First-principles data

compound, space group, case, functional, remark, result, measured
Cu16Ag8Sb8Te32Cl, Cm, non-spin-polarized, r2SCAN+rVV10, -, formation energy -0.04 eV/atom, -
Sr2Ir3O8, R-3m, -, DFT (r2SCAN), -, calculated band gap 0.00 eV, -
Pt5MgSi(0 0 1) slab, P4/mmm, -, DFT (r2SCAN), -, work function 5.04 eV, -
NbY7Si8O28, P1, -, DFT (r2SCAN), -, formation energy -3.39 eV/atom, -
ordered Hf1.5Zr0.5Tc(1 0 3) slab, P4/mmm, slab: large, DFT (r2SCAN), -, adsorption energy of F by r2SCAN -3.119 eV, -
double perovskite YSr2SbO6, -, -, "HSE06 with spin-orbit coupling where it matters, at 300 K", -, density-of-states mass of the electrons in HSE06 0.41 mₑ, -
NiSeO4 (nickel selenate), Cmcm, -, r2SCAN+U, -, largest atomic moment 1.72 μB; magnetisation 0.00 T; lead of parallel spins over the best other order -12 meV per magnetic atom, -
GaNb3, P42/n, -, DFT-PBEsol, -, volume 17.1 Å³/atom, GaNb3 (Pm-3n): volume 17.21 Å³/atom (diffraction)
4H-silicon carbide, P63mc, W(Si), "r2SCAN, against HSE06's band edges", -, "defect's donor level, below the conduction-band bottom 1.34 eV; defect's deepest level, from the nearer band edge 1.34 eV", -
Bi6TeO12, R-3, -, G0W0 with spin-orbit coupling, -, calculated band gap 3.68 eV, -
SnSc3B(3 1 0) slab, Pm-3m, -, r2SCAN+rVV10, -, surface energy 1.85 J/m2, -
Hf11N12, P-1, Cl(i), DFT (r2SCAN), -, binding energy of one added Cl atom -3.22 eV; volume that one added Cl atom takes up 11.9 Å³; change of the cell's net moment with one Cl atom added 0.00 μB, -
NbO (niobium monoxide), Pm-3m, -, DFT (r2SCAN), -, density 7.23 g/cm³; energy above competing phases -52 meV/atom; cohesive energy 6.83 eV/atom; states at Fermi level 0.35 per eV per atom, "density 7.3 g/cm³ (cubic, theoretical density), cohesive energy 7.3 eV per atom (heat of atomization of crystalline solid)"
Sn2ZrF8, P-1, -, hybrid DFT (HSE06), -, calculated band gap 4.85 eV, -
SnZn2SiP4, I-4, -, DFT (r2SCAN), -, magnetic moment 0.00 μB/atom, -
Ta3TiC4, Pm-3m, -, DFT (r2SCAN), -, shear modulus 235 GPa; Young's modulus 568 GPa, -
InSc3S6, C2/c, -, DFT (r2SCAN), -, density 3.35 g/cm³; energy above competing phases 44 meV/atom; cohesive energy 5.02 eV/atom, -
Sn3Zr5O(11-22) slab, P63/mcm, -, DFT (r2SCAN), "on (11−22), next to Zr", energy of H2's fragments side by side in r2SCAN -2.29 eV, -
Al6Re, Cmcm, -, DFT (r2SCAN), -, shear modulus 79 GPa; Young's modulus 195 GPa, -
Nb4CrS8, P63/mmc, -, DFT (r2SCAN), -, magnetic moment 0.00 μB/atom, -
SnSb3, R3m, -, r2SCAN+rVV10, -, formation energy 0.02 eV/atom, -
ZnTmCsSe3, Cmcm, -, r2SCAN+rVV10, 4f moments left out, magnetic moment 0.00 μB/atom, -
Ag4Ba4Ge2Te9, Pbam, -, DFT (r2SCAN), -, density 6.04 g/cm³; energy above competing phases -19 meV/atom; cohesive energy 3.51 eV/atom, -
Sb8Se3, R-3m, -, DFT (r2SCAN), -, formation energy -0.11 eV/atom, -
SnCdTl2Te4, I-42m, -, HSE06+D3, -, volume 30.6 Å³/atom, "volume 32.02 Å³/atom (175 K, diffraction)"
GaTcSc4, P21/m, -, DFT (r2SCAN), -, shear modulus 43 GPa; Young's modulus 110 GPa, -
rock-salt magnesium sulfide, -, -, GW (G0W0 from r2SCAN), -, calculated band gap 4.76 eV, -
O3-NaCrO2, R-3m, -, "r2SCAN+rVV10, for its lowest face", -, surface energy 1.25 J/m²; ionisation energy of the face 3.57 eV, -
cubic cadmium selenide, F-43m, -, r2SCAN+rVV10, -, bulk modulus 54 GPa, "CdSe (wurtzite, P63mc): bulk modulus 53 GPa"
Th3FeBr3, P21/m, -, r2SCAN+rVV10, -, volume 29.7 Å³/atom, -
kesterite Ag2ZnGeS4, I-4, -, "the study of doping limits (r2SCAN, against HSE06's band edges)", -, n-type doping limit below the conduction-band bottom 0.55 eV; p-type doping limit above the valence-band top 0.22 eV, -
MgGa2O4 (magnesium gallate), P21/c, -, hybrid DFT (HSE06), -, calculated least direct gap 4.51 eV, -